* In5P2Sb3 [Cm], Pb replacing In (site 3 of 5), 1 in 15: optPBE-vdW substitution energy 0.86 eV
* Ni3Sn [I4/mmm], Al replacing Sn, 1 in 8: GGA-PBEsol substitution energy -0.75 eV
* Pb2SeTe [P2/m], I replacing Se (site 2 of 2), 1 in 6: r2SCAN meta-GGA lattice parameter a 7.820 angstrom, lattice constant b 4.580 angstrom, length of lattice vector c 11.04 angstrom, average nearest-neighbor distance at the 6-coordinate dopant site 3.406 angstrom, ΔV/V (per-atom volumes) 2.728 %
* Fe4GaAl3 [Pmmm]: PBEsol+DMFT largest long-lived d-shell local moment in the paramagnetic state 0.745 μB, maximum instantaneous local moment of a d shell 1.800 μB
* BaAs2F8 [C2/m]: r2SCAN+D3(BJ) lattice parameter a 9.375 angstrom, lattice constant b 5.047 angstrom, length of lattice vector c 6.857 angstrom, crystal density 4.530 g/cm³, mean NN distance 1.935 angstrom, average distance d_avg from Ba to the 14 nearest atoms 2.938 angstrom
* ScIn4AlN6 [P3m1], Cd substituting for In (site 4 of 4), 1 in 16: DFT-LDA (remark: doubtful) net magnetic moment of the simulation cell (spin only) 0.250 μB, maximum site-projected spin moment 0.050 μB
* La2PtPd2 [Immm], (001) surface, 12.1 Å film: rev-vdW-DF2 (remark: doubtful: it includes the strain energy of another functional's geometry) surface energy 1.55 J/m2
* Na3Ba3As2Bi [P-62m]: GGA-PBEsol (remark: without LO-TO splitting) highest phonon wavenumber at q = 0 (without LO–TO splitting) 185 1/cm
* CaAu6Zn6 [P6/mmm], neutral Au-on-Zn antisite, 39-atom cell: HSE12 density of states N(E) averaged over approximately E_F ± 0.4 eV 0.273 states/eV per atom
* CuGeNO [Pmc21], (010)-oriented surface, 13.5 Å film: HSE06 hybrid DFT electron affinity (EA) 4.29 eV
* Ir2CuO6 [P42/mnm]: HSE06 hybrid DFT (remark: doubtful: it includes the strain energy of another functional's geometry) formation energy per atom -0.50 eV/atom
* distrontium stannate [P42/ncm], Se replacing O (site 1 of 3), 1 in 16: DSH computed largest E_g near the Fermi energy 4.294 eV, computed HOMO-LUMO energy gap ΔE_HL 4.294 eV [experimental value: undoped Sr2SnO4 (Cmce): optical gap = 4.6 eV (roughly, at an unstated temperature, by optical absorption)]